First-principles data

Q: What does r2SCAN give for NbScSr2O6 [#225]?
A: The formation enthalpy is -3.4 eV atom⁻¹.

In the lab, unstrained MgSe (zinc blende, F-43m) shows a band gap of 4.05 eV (300 K).
Task: estimate the HSE06 result for zinc-blende MgSe [F-43m] (-2.25% biaxial strain in the (110) plane, other dimensions held).
Answer: computed Eg 3.8 eV

Q: What does PET-OMAD-S (machine-learned potential) give for BiAuLiCs [#40] (remark: without LO-TO splitting)?
A: The top zone-centre optical mode is 313 cm-1.

Task: estimate the evGW0@r²SCAN result for BiLiSSe [#160].
Answer: computed direct band gap 1.964 eV

Experiment gives Au3Fe (alloy, Fm-3m) a saturation moment per atom of 0.725 μB.
Q: What does PBEsol give for Au3Fe [#139]?
A: The net magnetic moment μ is 0.8 μ_B/atom.

Q: What does optB88-vdW give for TiW6Ga [Amm2]?
A: The formation enthalpy is 0.0 eV atom⁻¹.

Q: What does DD-RSH-CAM give for ZnCdTl2F6 [#225] (on the lattice of Cs2CdZnF6)?
A: The computed Eg is 6.8 eV.

Q: What does PBEsol give for Al2Sr3As4 [#12]?
A: The volume per atom is 26 Å3/atom.

Task: estimate the MACE-MPA-0 (machine-learned potential) result for Zn2RhBa [#166].
Answer: lowest zone-center optical phonon frequency (negative if imaginary) 42.67 cm-1

Q: What does LDA give for CrGe2 [#139]?
A: The Debye temperature from elastic constants is 553.6 K.

Task: estimate the PBEsol result for ScRb3Br6 [#148].
Answer: static dielectric constant κ 7

Task: estimate the PBEsol result for Ru3HfN4 [#221] (remark: doubtful: two programs disagree under PBEsol).
Answer: formation enthalpy 0.0 eV atom⁻¹

Task: estimate the LAK result for AgCd2GaSe4 [I-42m] (remark: doubtful: it includes the strain energy of another functional's geometry).
Answer: formation enthalpy -0.7 eV atom⁻¹

Q: What does PET-OMat-S (machine-learned potential) give for Cu2ZrSc3 [#123] (+2.4% biaxial strain in the (001) plane, other dimensions held) (remark: without LO-TO splitting)?
A: The top zone-centre optical mode is 194 cm-1.

Q: What does RPA@r²SCAN give for IrRu2Si3 [#123]?
A: The formation enthalpy is -0.4 eV atom⁻¹.

Task: estimate the PBEsol result for GaZrSc [#107].
Answer: electronic density of states near the Fermi level (within about 0.2 eV) 0.722 states/eV per atom, avg. Fermi velocity vF 3.328 10⁵ m/s, modulus of rigidity (Hill average) 45.09 GPa, Hill-averaged Young's modulus 116.5 GPa, elastic tensor component C11 149.4 GPa and elastic tensor component C12 43.75 GPa

Task: estimate the MS1 result for YAu5 [F-43m].
Answer: volume per atom 19 Å3/atom

Q: What does PBEsol give for In4Sb3As [#221]?
A: The electronic density of states near the Fermi level (within about 0.4 eV) is 0.564 states/eV per atom and the highest Γ-point phonon frequency of the simulation cell is 145.0 cm-1.

Q: What does PBEsol give for Cu2NiNb [#99]?
A: The electronic density of states near the Fermi level (within about 0.2 eV) is 0.547 states/eV per atom, the avg. Fermi velocity vF is 4.499 10⁵ m/s, the modulus of rigidity (Hill average) is 55.63 GPa, the Hill-averaged Young's modulus is 151.8 GPa, the elastic tensor component C11 is 224.6 GPa and the elastic tensor component C12 is 162.3 GPa.

Q: What does MACE-MPA-0 (machine-learned potential) give for CrCu2O2 [#164] (remark: not the ground state)?
A: The lowest zone-center optical phonon frequency (negative if imaginary) is 49.33 cm-1.

Q: What does r²SCAN+rVV10 give for Ti3ZrTe8 [#166] (-1.5% uniaxial strain along [1-100])?
A: The electronic density of states near the Fermi level (within about 0.4 eV) is 0.389 states/eV per atom.

Task: estimate the r2SCAN result for ZnGaAg2Sr [#44].
Answer: density 6.646 g/cc, average nearest-neighbour interatomic distance 2.744 Å, unit cell dimension a 4.549 Å, unit cell dimension b 4.557 Å, lattice parameter c 10.57 Å and mean bond length between the Zn site and its 4 nearest neighbours 2.649 Å

Task: estimate the r2SCAN result for InLa5 [#123].
Answer: elastic tensor component C33 29.68 GPa, elastic tensor component C44 23.94 GPa, Poisson's ratio (Hill) 0.296, polycrystalline longitudinal sound velocity 2.592 km/s, isotropic aggregate VS 1.395 km/s and Debye temperature from elastic constants 141.4 K

Q: What does r2SCAN give for AlSc3N4 [#12]?
A: The unit cell dimension a is 10.31 Å, the unit cell dimension b is 3.113 Å, the lattice parameter c is 5.414 Å, the density is 4.223 g/cc, the average nearest-neighbour interatomic distance is 2.166 Å and the β angle of the conventional unit cell is 99.63 deg.

Q: What does BEEF-vdW give for GaIn2P2As [#119] (+3% biaxial strain in the (001) plane)?
A: The strain energy per atom is 11.52 meV per atom and the half-trace of the in-plane stress tensor (compression negative) is 2.329 GPa.

Q: What does PBEsol give for Mn2SrBa2O8 [#166]?
A: The volume per atom is 15 Å3/atom.

Q: What does PBEsol0 give for InBNP [P3m1] (at 2.5 GPa)?
A: The computed direct band gap is 1.467 eV.

Q: What does HSE06 give for PtCuW2 [#123] (remark: without LO-TO splitting)?
A: The top zone-centre optical mode is 207 cm-1.

Q: What does SOGGA give for InNaS2 [#156]?
A: The lowest zone-center optical phonon frequency (negative if imaginary) is 90.11 cm-1, the average electronic part of the relative permittivity is 5.525 and the directionally averaged long-wavelength refractive index is 2.351.

Q: What does HSE06 give for CaGeTe2 [P4/mmm]?
A: The formation enthalpy is -0.9 eV atom⁻¹.

Q: What does r2SCAN give for BaAu2AgZn2 [P-3m1]?
A: The density is 9.648 g/cc, the average nearest-neighbour interatomic distance is 2.804 Å, the unit cell dimension a is 4.520 Å, the lattice parameter c is 7.491 Å and the mean bond length between the Ba site and its 14 nearest neighbours is 3.575 Å.

Task: estimate the r2SCAN result for Au2AgSb2Sn [#115].
Answer: ρ × λ parallel to the c axis 15.51 10⁻¹⁶ Ω m²